Simulation summary

compound; symmetry; system; measured; functional; remark; result
Cd3Hg3SSe5; P3m1; -; -; MACE-MPA-0+D3(BJ) (machine-learned potential); -; incompressibility 46 GPa
t-HfO2; -; +1% strain applied along the [001] axis; unstrained HfO2 (monoclinic, P21/c): smallest direct gap = 5.61 eV (powder, 300 K, diffuse reflectance); GW (G0W0 from PBE); -; calculated direct band gap 6.237 eV
TaSe2; -; sheet; -; vdW-DF2; -; calculated E_g 0.00 eV
Mo1 S2 Te2 W1; P-6m2, #187; +1.6% (0001) biaxial strain; -; rVV10; -; ε_⊥ (normal to the (0001) plane) -0.808 %
Bi1 Cu4 Li1 O4; C2, #5; -1.5% (001) biaxial strain; -; DFT (PBEsol); -; mean atomic volume 13.0 Å^3/atom
Cs2 N1 O6 P1; Pm, #6; (100)-plane biaxial strain: +2%, cell clamped out of plane; -; PBE0@PBE; -; calculated direct band gap 5.813 eV
In2GaP2Sb; P3m1; -; -; DFT (PBEsol); -; mean atomic volume 26.4 Å^3/atom
w-BAs; -; -1% (0001) biaxial strain; unstrained BAs (cubic (zinc blende), F-43m): band gap = 1.82 eV (single crystal, 300 K, UV-visible absorption); HSE06@PBE; -; calculated E_g 1.86 eV
Br6 Cs2 Sn1; Fm-3m, #225; -; a = 10.77 Å (powder, diffraction); DFT (PBE); -; "crystal density 4.035 g/cc; average nearest-neighbour interatomic distance 2.950 Å; a-axis lattice constant 11.25 Å; mean first-shell distance ⟨R⟩ for the Br site 2.655 Å"
Ge2 Ni2 Sr1; I4/mmm, #139; +3% strain applied along the [001] axis; -; DFT (PBE); -; "density of states within about 0.2 eV of the Fermi energy 0.643 states/eV per atom; strain energy 2.816 meV atom⁻¹; stress along the uniaxial loading direction (positive for tension) 1.606 GPa"
CdCuO2; P4/mmm; -; -; DFT (PBE); -; "density of states within about 0.2 eV of the Fermi energy 0.198 states/eV per atom; avg. Fermi velocity v_F 6.069 10⁵ m/s; VRH shear modulus G 47.41 GPa; Young's modulus (Voigt–Reuss–Hill average) 127.4 GPa; second-order elastic constant C11 282.9 GPa; second-order elastic constant C12 166.7 GPa"
Al2 Ga1 In1 O6; R3, #146; +1.6% strain applied along the [11-20] axis; -; DFT (PBE); doubtful; orientationally averaged effective hole mass (harmonic average) 1.743 mₑ